| compound | symmetry | system | method | remark | result | expt. |
|---|---|---|---|---|---|---|
| NbWGeC3 | P3m1 | - | RPA@r²SCAN | - | ΔHf 0.45 eV atom⁻¹ | - |
| ZrFe4Pd | F-43m | - | MS1 | - | average volume per atom 13.6 Å3/atom | - |
| Ba2ZnH6 | P-3m1 | +2.4% biaxial strain in the (0001) plane | optB88-vdW | - | calculated band-gap energy 1.53 eV | - |
| wadsleyite (dimagnesium silicate) | Imma | - | DFT-PBEsol | - | lowest zone-center optical phonon frequency (negative if imaginary) 181.8 cm⁻¹ | - |
| Ni4CaO8 | R-3m | (0001) plane strained biaxially by +1.5% | optB86b-vdW+U | - | maximum site-projected spin moment 1.785 μB | - |
| InKSe | Cmcm | - | DFT (r2SCAN) | doubtful: the gap is so narrow that the bands may be inverted | effective mass of electrons 0.11 m_e | - |
| vulcanite CuTe | Pmmn | +4.5% biaxial strain in the (001) plane | r²SCAN+D3(BJ) | - | average volume per atom 23.2 Å3/atom | unstrained CuTe (Pmmn): volume = 22.45 Å³/atom (diffraction) |
| chalcopyrite copper thiogallate | - | - | hybrid DFT (HSE06) | - | lattice parameter a 5.365 Å; c lattice constant 10.53 Å; density 4.324 g/cm3; average nearest-neighbour interatomic distance 2.301 Å; mean separation ⟨d⟩ between sulfur and its 4 closest neighbors 2.309 Å | a = 5.36, c = 10.49 Å (tetragonal), density = 4.45 g/cm³ (single crystal) |
| ScRbC2S6 | R-3 | - | DFT (r2SCAN) | - | orientationally averaged electronic relative permittivity εr,∞ 4.757; static refractive index n(0) averaged over directions 2.181 | - |
| caesium tin chloride | I4/mcm | - | hybrid DFT (HSE06) | without LO-TO splitting | highest Γ-point phonon frequency 237 cm⁻¹ | - |
| Hg2MgSe2Te | Immm | - | DFT (r2SCAN) | - | electronic density of states near the Fermi level (within about 0.2 eV) 0.334 states/eV per atom | - |
| Bi2O2Se | I4/mmm | - | DFT (r2SCAN) | - | lowest zone-center optical phonon frequency (negative if imaginary) 15.90 cm⁻¹ | - |
| BAl2P2As | I-4m2 | - | PET-OMAD-S (machine-learned potential) | - | bulk modulus K 96 GPa | - |
| LuWN3 | P21/m | - | DFT-PBEsol | - | effective mass of electrons 0.43 m_e | - |
| YKTe2 | R3m | - | hybrid DFT (HSE06) | - | calculated band-gap energy 2.10 eV | - |
| Sr2Ga3Al4Si | P-4m2 | - | DFT (r2SCAN) | - | ΔHf -0.36 eV atom⁻¹ | - |
| Mg2SiGeAs4 | I-4 | - | hybrid DFT (HSE06) | - | calculated minimum direct band gap 1.938 eV; hole conductivity effective mass (directional harmonic mean) 0.247 m_e | - |
| W3Mo2C5 | Amm2 | - | DFT-PBEsol | - | bulk modulus K 394 GPa | - |
| CsCl-type CoTi | - | sheared by +6.75% between the [001] and [110] axes | r²SCAN+rVV10 | - | electronic density of states near the Fermi level (within about 0.2 eV) 0.613 states/eV per atom; avg. Fermi velocity vF 4.164 10⁵ m/s; spin polarization near the Fermi level 66.18 %; maximum site-projected spin moment 1.357 μB; strain energy 17.44 meV atom⁻¹; shearing stress 6.194 GPa | - |
| Sr3Ga3Ge2SbO14 | P321 | - | DD-r²SCANH+SOC | - | calculated band-gap energy 6.74 eV | - |
| Sc3Sb2Te | P-3m1 | - | DFT-PBEsol | - | resistivity ρ at 300 K 23.0 μΩ-cm | - |
| Zn7S2Se2Te3 | R3m | - | DFT-PBEsol | - | lowest zone-center optical phonon frequency (negative if imaginary) 25.46 cm⁻¹ | - |
| Bi4Se3O4 | Amm2 | - | DFT (r2SCAN) | - | average volume per atom 19.8 Å3/atom | - |
| RuLaBa2O6 | R-3 | +1.5% (0001) biaxial strain, out-of-plane dimension fixed | HISS | not the ground state | maximum site-projected spin moment 1.998 μB; strain energy 6.831 meV atom⁻¹; half-trace of the in-plane stress tensor (compression negative) 4.563 GPa | unstrained RuLaBa2O6 (P-1): ordered moment = 1.96 μB (powder, for Ru, neutron diffraction) |